Computed values

## tetragonal Cu2PSe4 (space group I-42m)
SevenNet-l3i5 (machine-learned potential) results
V/N: 23.7 Å3/atom

## beta-AgMgSb
PET-OMAD-S (machine-learned potential) results
V/N: 21.5 Å3/atom
lab value: AgMgSb (I-4c2): volume 22.27 Å³/atom (diffraction)

## trigonal Zr2N2Se (space group P-3m1)
r2SCAN meta-GGA results
V/N: 15.4 Å3/atom

## LaW2Ge2C (space group P4/mmm)
HISS+SOC results
V/N: 16.7 Å3/atom

## cubic SiN2 (space group Pa-3), -2% uniaxial strain parallel to [111]
r²SCAN+D3(BJ) results
V/N: 7.1 Å3/atom

## pseudobrookite-type Al2TiO5, +1.5% isotropic strain within the (100) plane
DFT (PBEsol) results
V/N: 10.3 Å3/atom

## CoBiS (space group Pmn21), +2.25% biaxial strain in the (010) plane
DFT (PBEsol) results
V/N: 18.0 Å3/atom

## ottemannite (Sn2S3)
PBEsol0 results
V/N: 23.3 Å3/atom
lab value: volume 23.28 Å³/atom (diffraction)

## orthorhombic Ga2AlP2N (space group Imm2)
r2SCAN meta-GGA results
V/N: 16.6 Å3/atom

## B2 CoFe, +2.4% isotropic strain within the (110) plane
DFT (PBEsol) results
V/N: 11.3 Å3/atom
lab value: unstrained CoFe (Pm-3m): volume 11.66 Å³/atom (diffraction)

## rhombohedral tungsten nitride W3N2 (space group R-3m)
DFT (PBEsol) results
V/N: 11.2 Å3/atom

## rhombohedral CdZn4S2Se3 (space group R3m)
DFT-LDA results
V/N: 21.5 Å3/atom

## tetragonal Si5C (space group I-4m2)
mBEEF results
V/N: 16.3 Å3/atom

## tetragonal barium palladium tin silicide BaPdSnSi2 (space group I4mm)
rev-vdW-DF2 results
V/N: 23.0 Å3/atom

## famatinite-type Cu3AsSe4
DFT-LDA results
V/N: 20.7 Å3/atom

## tetragonal CsK2PO4 (space group I-42m), under 5 GPa
DFT (PBEsol) results
V/N: 16.7 Å3/atom

## tetragonal zinc aluminum selenide ZnAl2Se4 (space group P-42m)
PBEsol+U results
V/N: 23.4 Å3/atom
lab value: ZnAl2Se4 (I-4): volume 23.58 Å³/atom (diffraction)

## orthorhombic Ta-Ni-Pt-Zn compound TaNiPtZn (space group F222)
HSE06 hybrid DFT results
V/N: 14.3 Å3/atom

## tetragonal InGaB2N4 (space group I-42m), -0.8% uniaxial strain parallel to [001]
DFT (PBEsol) results
V/N: 9.1 Å3/atom

## orthorhombic La-Y-Sn compound LaYSn2 (space group Amm2)
LAK results
V/N: 31.3 Å3/atom

## Lu4HfZrN6 (space group C2/m)
HSE12 results
V/N: 12.7 Å3/atom

## rhombohedral HgZn4STe4 (space group R3m)
PBEsol+D3(BJ) results
V/N: 26.1 Å3/atom

## SrLaPt2P2 (space group P-3m1)
DFT-LDA results
V/N: 20.6 Å3/atom

## K2Na2SiO4 (space group C2/m)
DFT (PBEsol) results
V/N: 13.6 Å3/atom